Computed values

* KNdTe2 (space group R-3m): hybrid DFT (HSE06) (remark: 4f levels left out) calculated lowest direct bandgap 2.68 eV
* AsLa3S3 (space group No. 161): hybrid DFT (HSE06) calculated lowest direct bandgap 1.45 eV
* magnesium pyrovanadate (space group No. 12): hybrid DFT (HSE06) calculated lowest direct bandgap 4.19 eV
* AsO5Sb (space group No. 19): hybrid DFT (HSE06) calculated lowest direct bandgap 4.11 eV
* MgAu2I4 (space group I41/a): hybrid DFT (HSE06) calculated lowest direct bandgap 3.02 eV
* potassium trichlorocuprate(I) (space group No. 63): rev-vdW-DF2 calculated lowest direct bandgap 2.10 eV
* FO5TaU (space group No. 11): hybrid DFT (HSE06) calculated lowest direct bandgap 3.72 eV
* AlGeNaO8Ti2 (space group No. 8): DFT (r2SCAN) calculated lowest direct bandgap 2.95 eV
* CaMgS2 (space group No. 166): hybrid DFT (HSE06) calculated lowest direct bandgap 4.69 eV
* NaTaTe2 (space group No. 194): hybrid DFT (HSE06) calculated lowest direct bandgap 1.14 eV
* BrCa2Sb (space group No. 225): DFT (PBEsol) calculated lowest direct bandgap 0.87 eV
* cadmium gallium sulfide (space group No. 121): hybrid DFT (HSE06) calculated lowest direct bandgap 2.87 eV; vs experiment: CdGa2S4 (thiogallate, I-4): smallest direct gap = 3.25 eV (300 K, forbidden transition, optical)
* C11H6O10 (space group P21/c): DFT (r2SCAN) calculated lowest direct bandgap 2.76 eV
* gallium(III) arsenate (space group No. 65): DFT (r2SCAN) calculated lowest direct bandgap 1.58 eV
* AlC3N3 (space group No. 225): hybrid DFT (HSE06) calculated lowest direct bandgap 6.83 eV
* AlF5Zn (space group No. 15): DFT (r2SCAN) calculated lowest direct bandgap 6.14 eV
* zinc-blende magnesium selenide: hybrid DFT (HSE06) calculated lowest direct bandgap 3.67 eV; vs experiment: band gap = 4.05 eV (zinc blende, 300 K)
* CsGaSe2-mC16: hybrid DFT (HSE06) calculated lowest direct bandgap 3.63 eV
* BaCl4Ge (space group No. 15): hybrid DFT (HSE06) calculated lowest direct bandgap 4.39 eV
* ZnBeTe2 (space group Pna21): hybrid DFT (HSE06) calculated lowest direct bandgap 2.75 eV, D_calc 5.38 g/cm3
* grossite monocalcium dialuminate: DFT (r2SCAN) calculated lowest direct bandgap 4.78 eV
* BaV2O6 (space group P-31m): hybrid DFT (HSE06) calculated lowest direct bandgap 3.14 eV
* N3NiScTh (space group No. 44): hybrid DFT (HSE06) calculated lowest direct bandgap 0.97 eV
* chalcopyrite CuGaTe2 (space group I-42d): HSE06+D3 calculated lowest direct bandgap 1.58 eV, D_calc 6.15 g/cm3, energy relative to the most stable decomposition products -46 meV atom⁻¹; vs experiment: band gap = 1.23 eV (chalcopyrite), density = 5.87 g/cm³ (chalcopyrite)
* tetrasodium silicate (space group No. 88): DFT (r2SCAN) calculated lowest direct bandgap 3.25 eV
* ilmenite-type magnesium titanium trioxide: hybrid DFT (HSE06) calculated lowest direct bandgap 5.33 eV; vs experiment: band gap = 3.7 eV (298 K)
* ZnBe2O3 (space group Cc): hybrid DFT (HSE06) calculated lowest direct bandgap 5.56 eV
* Na3ScBr6 (space group R-3): hybrid DFT (HSE06) calculated lowest direct bandgap 4.68 eV
* BCaLuO4 (space group No. 62): hybrid DFT (HSE06) calculated lowest direct bandgap 6.14 eV
* Rb2RaH4 (space group I-42d): DFT (r2SCAN) calculated lowest direct bandgap 3.37 eV
* I2OTa (space group No. 12): HSE06+D3 calculated lowest direct bandgap 1.87 eV, D_calc 7.32 g/cm3, energy relative to the most stable decomposition products -20 meV atom⁻¹
* rock-salt zinc monoxide: hybrid DFT (HSE06) calculated lowest direct bandgap 3.96 eV; vs experiment: ZnO (P63mc): band gap = 3.4 eV